DFT results

[AM05] HfO2 (space group P42/nmc): cell volume per atom = 10.8 Å³/atom [measured: HfO2 (P21/c): volume 11.53 Å³/atom (diffraction)]
[r2SCAN meta-GGA] ordered PbS0.75Se0.25 (space group Pmmm), -1.2% biaxial strain in the (001) plane: cell volume per atom = 27.0 Å³/atom
[PBE0@PBE] antifluorite potassium monoxide, +1.6% uniaxial strain along [111]: calculated energy gap = 4.06 eV
[r2SCAN meta-GGA] copper disulphide (space group Pa-3): unit-cell parameter a = 5.784 angstrom, ρ_calc = 4.383 g cm⁻³, mean NN distance = 2.159 angstrom, shortest bond length from Cu to its first coordination sphere = 2.453 angstrom, maximum distance from Cu to its first-shell neighbors = 2.453 angstrom [measured: a = 5.789 Å (diffraction), density 4.24 g/cm³ (pyrite type)]
[DFT (PBE)] nickel(II) chromate (space group Cmcm), +0.5% uniaxial strain along [100]: largest local spin magnetic moment μ_spin = 1.484 μ_B
[DFT (PBE)] GaBAsSb (space group R3m) (remark: doubtful: it includes the strain energy of another functional's geometry): E_f = 0.23 eV atom⁻¹
[MACE-MPA-0 (machine-learned potential)] AuScO2 (space group P63/mmc): E_f = -2.32 eV atom⁻¹
[SevenNet-0 (machine-learned potential)] YScAl2N4 (space group Pmm2), Pmm2 order with 46% unlike pairs: cell volume per atom = 11.0 Å³/atom
[DFT (PBE)] CrGa4 (space group Im-3m): cell volume per atom = 18.2 Å³/atom
[DFT (PBE)] wurtzite indium monoantimonide (space group P63mc), +1.5% shear strain between [1-100] and [11-20]: energy relative to the unstrained structure = 0.404 meV per atom, shearing stress (τ) = 0.266 GPa
[DFT-LDA] MoSTe (space group P3m1), +1.5% biaxial strain in the (0001) plane, other dimensions held: density of states within about 0.4 eV of the Fermi energy = 0.129 states/eV per atom
[DFT (PBEsol)] W3MnCo4P4 (space group Pm), +0.8% biaxial strain in the (010) plane: unit-cell parameter a = 5.841 angstrom, length of lattice vector b = 3.582 angstrom, length of lattice vector c = 6.703 angstrom, ρ_calc = 11.44 g cm⁻³, mean NN distance = 2.266 angstrom, shortest bond length from Mn to its first coordination sphere = 2.367 angstrom
[MS2] antiperovskite Mn3GaC (space group Pm-3m), spins ferromagnetic: density of states within about 0.4 eV of the Fermi energy = 0.590 states/eV per atom, spin polarisation of the electronic states near the Fermi level = -38.83 %, largest local spin magnetic moment μ_spin = 0.967 μ_B [measured: Mn3GaC (Pm-3m): ordered moment 1.8 μB (for Mn, in the antiferromagnetic state, by neutron diffraction)]
[HSE06 hybrid DFT] ordered Cd0.5Zn0.5O (space group P3m1), -3% uniaxial strain along [0001], other dimensions held: calculated minimum vertical band gap = 1.226 eV
[HSE03] zinc metasilicate (space group Pnma): calculated minimum vertical band gap = 5.487 eV
[WC] Ge3Se2O4 (space group C2): calculated energy gap = 0.66 eV
[GW (G0W0 from PBE)] beryllium dichloride (space group P-3m1), -1.6% uniaxial strain along [1-100]: calculated minimum vertical band gap = 8.536 eV
[r2SCAN meta-GGA] NbOsO4 (space group Cmmm), +2% uniaxial strain along [100]: density of states within about 0.2 eV of the Fermi energy = 0.466 states/eV per atom, energy relative to the unstrained structure = 5.561 meV per atom, applied uniaxial stress (σ > 0 for tension) = 8.076 GPa
[DFT-LDA] Cu3In (space group P-3m1): unit-cell parameter a = 2.800 angstrom, length of lattice vector c = 8.156 angstrom, ρ_calc = 9.156 g cm⁻³, mean NN distance = 2.530 angstrom, shortest bond length from Cu to its first coordination sphere = 2.454 angstrom, maximum distance from Cu to its first-shell neighbors = 2.800 angstrom
[DFT (PBE)] CuNbO3 (space group R-3): E_f = -1.88 eV atom⁻¹
[DFT (PBEsol)] Zn2InAlO5 (space group P63/mmc): effective mass of electrons = 0.25 m_0
[MACE-MPA-0 (machine-learned potential)] TiMo3 (space group R-3m): E_f = -0.11 eV atom⁻¹
[DFT (PBE)] CaMg (space group R-3m), C2/m order: cell volume per atom = 33.0 Å³/atom
[DFT (PBE)] Sr2TiHfO6 (space group Amm2) (remark: doubtful): effective mass of electrons = 1.91 m_0